Simulation summary

| formula | symmetry | case | experimental value | method | result |
|---|---|---|---|---|---|
| Rb2MgPo2 | Ibam, No. 72 | - | - | PET-MAD-S 1.6 (machine-learned potential) | lowest optical-branch frequency at the BZ center (negative for an imaginary mode) 36.11 cm^-1 |
| wurtzite zinc telluride | P63mc, No. 186 | +3% (11-20) biaxial strain | unstrained ZnTe (F-43m): electron mass 0.13 m_e | PBEsol+D3 | electron effective mass 0.08 m₀ |